Computed values

At the PBE level, Al$_{2}$SbCl [P$\bar{6}$m2, No. 187] (in the Tl$_{2}$SbCl lattice) shows a D(E) averaged from about 0.2 eV below to about 0.2 eV above E$_{F}$ of 0.261 states/eV per atom.

At the LAK level, TaNb$_{2}$C$_{3}$ [P$\bar{3}$m1, No. 164] (in the TaNb$_{2}$N$_{3}$ lattice) shows a D(E) averaged from about 0.2 eV below to about 0.2 eV above E$_{F}$ of 0.307 states/eV per atom.

At the LDA level, Ni3Al [Fm-3m] (at 12 GPa) shows a D(E) averaged from about 0.2 eV below to about 0.2 eV above E$_{F}$ of 0.653 states/eV per atom and an average v$_{F}$ of 3.302 10⁵ m/s.

According to PBEsol, lithium monosilicide [Fd$\bar{3}$m, No. 227] has a D(E) averaged from about 0.2 eV below to about 0.2 eV above E$_{F}$ of 0.422 states/eV per atom.

According to AM05, ordered Ta$_{0.25}$Nb$_{0.75}$P [Pm, No. 6] (+1% uniaxial deformation along [001]) has a D(E) averaged from about 0.2 eV below to about 0.2 eV above E$_{F}$ of 0.720 states/eV per atom.

According to r2SCAN, hcp yttrium [P6$_{3}$/mmc, No. 194] (at p = 2 GPa) has a D(E) averaged from about 0.2 eV below to about 0.2 eV above E$_{F}$ of 1.814 states/eV per atom and an average v$_{F}$ of 2.848 10⁵ m/s.

At the WC level, NaCl-type tin antimonide (-2% uniaxial deformation along [111]) (remark: doubtful: the k-mesh, or the interpolation on it, may be too coarse) shows a D(E) averaged from about 0.2 eV below to about 0.2 eV above E$_{F}$ of 0.499 states/eV per atom and an average v$_{F}$ of 12.71 10⁵ m/s.

According to PBE, Ta3NbC2N2 [P3m1] has a D(E) averaged from about 0.2 eV below to about 0.2 eV above E$_{F}$ of 0.593 states/eV per atom.

According to PBEsol, bismuth antimonide [Fm$\bar{3}$m, No. 225] (remark: doubtful) has a D(E) averaged from about 0.2 eV below to about 0.2 eV above E$_{F}$ of 0.197 states/eV per atom and a ΔE relative to R3m of 43.49 meV atom⁻¹.

At the LDA level, SnMoO$_{5}$ [Amm2, No. 38] (at p = 5 GPa) (remark: doubtful) shows a D(E) averaged from about 0.2 eV below to about 0.2 eV above E$_{F}$ of 0.159 states/eV per atom.

According to PBE, Ti$_{6}$BSi$_{2}$ [P$\bar{6}$2m, No. 189] (+3% biaxial strain in (0001), no Poisson relaxation) has a D(E) averaged from about 0.2 eV below to about 0.2 eV above E$_{F}$ of 0.658 states/eV per atom, a strain-induced change in total energy of 28.09 meV atom⁻¹ and a mean in-plane normal stress in the tension-positive convention of 9.606 GPa.

According to PBE, MnVP$_{2}$ [P$\bar{3}$m1, No. 164] has a D(E) averaged from about 0.2 eV below to about 0.2 eV above E$_{F}$ of 0.709 states/eV per atom, an average v$_{F}$ of 2.583 10⁵ m/s, a spin polarization near the Fermi level of 6.72 % and a highest spin magnetic moment among all atomic sites of 1.469 μ_B.

At the optB86b-vdW level, Cd2SSe [R-3m] (at 2 GPa) (remark: doubtful) shows a D(E) averaged from about 0.2 eV below to about 0.2 eV above E$_{F}$ of 0.123 states/eV per atom.

According to PBEsol, MnFe2Co2 [Imm2] (remark: doubtful) has a D(E) averaged from about 0.2 eV below to about 0.2 eV above E$_{F}$ of 1.590 states/eV per atom, a spin polarization near the Fermi level of -0.44 % and a highest spin magnetic moment among all atomic sites of 1.921 μ_B.

According to PBEsol, stannite-type copper manganese tin sulfide ((001) biaxial strain, ε = +1.5%) has a D(E) averaged from about 0.2 eV below to about 0.2 eV above E$_{F}$ of 0.156 states/eV per atom, a spin polarization near the Fermi level of 20.37 %, a highest spin magnetic moment among all atomic sites of 3.910 μ_B, a strain-induced change in total energy of 2.020 meV atom⁻¹ and a mean in-plane normal stress in the tension-positive convention of 1.147 GPa. Experimentally, unstrained Cu2MnSnS4 (I-42m) has an ordered moment of 4.28 μB (single crystal, for Mn, 2 K, single-crystal neutron diffraction).

According to PBE+D3, Mg$_{2}$AgGe [F$\bar{4}$3m, No. 216] has a D(E) averaged from about 0.2 eV below to about 0.2 eV above E$_{F}$ of 0.476 states/eV per atom and an average v$_{F}$ of 8.422 10⁵ m/s.

According to r2SCAN, NbReS$_{4}$ [P$\bar{6}$m2, No. 187] has a D(E) averaged from about 0.2 eV below to about 0.2 eV above E$_{F}$ of 0.710 states/eV per atom.

According to SCAN, HfW$_{2}$N$_{3}$ [P$\bar{3}$m1, No. 164] has a D(E) averaged from about 0.2 eV below to about 0.2 eV above E$_{F}$ of 0.389 states/eV per atom.

At the rev-vdW-DF2 level, TaWSe$_{4}$ [P$\bar{6}$m2, No. 187] (+1.5% biaxial strain in (0001), no Poisson relaxation) shows a D(E) averaged from about 0.2 eV below to about 0.2 eV above E$_{F}$ of 0.438 states/eV per atom, a strain-induced change in total energy of 6.083 meV atom⁻¹ and a mean in-plane normal stress in the tension-positive convention of 3.061 GPa.

According to AM05, Mn3InC [Pm-3m] has a D(E) averaged from about 0.2 eV below to about 0.2 eV above E$_{F}$ of 0.847 states/eV per atom, a spin polarization near the Fermi level of -36.05 % and a highest spin magnetic moment among all atomic sites of 1.254 μ_B.

According to RPBE, YAu2Si2 [I4/mmm] has a D(E) averaged from about 0.2 eV below to about 0.2 eV above E$_{F}$ of 0.241 states/eV per atom.

At the revTPSS level, La$_{2}$FeAlO$_{6}$ [P4/mmm, No. 123] (at p = 12 GPa) shows a D(E) averaged from about 0.2 eV below to about 0.2 eV above E$_{F}$ of 0.235 states/eV per atom, a spin polarization near the Fermi level of -60.10 % and a highest spin magnetic moment among all atomic sites of 1.941 μ_B.

According to r2SCAN, TaCr$_{2}$MoN$_{4}$ [Pmm2, No. 25] has a D(E) averaged from about 0.2 eV below to about 0.2 eV above E$_{F}$ of 0.473 states/eV per atom.

At the PBE level, TcN [P63/mmc] shows a D(E) averaged from about 0.2 eV below to about 0.2 eV above E$_{F}$ of 0.653 states/eV per atom, an average v$_{F}$ of 5.425 10⁵ m/s, a Hill shear modulus of 161.8 GPa, a modulus of elasticity (Hill average) of 420.6 GPa, a single-crystal elastic constant C11 of 535.8 GPa and a single-crystal elastic constant C12 of 142.5 GPa.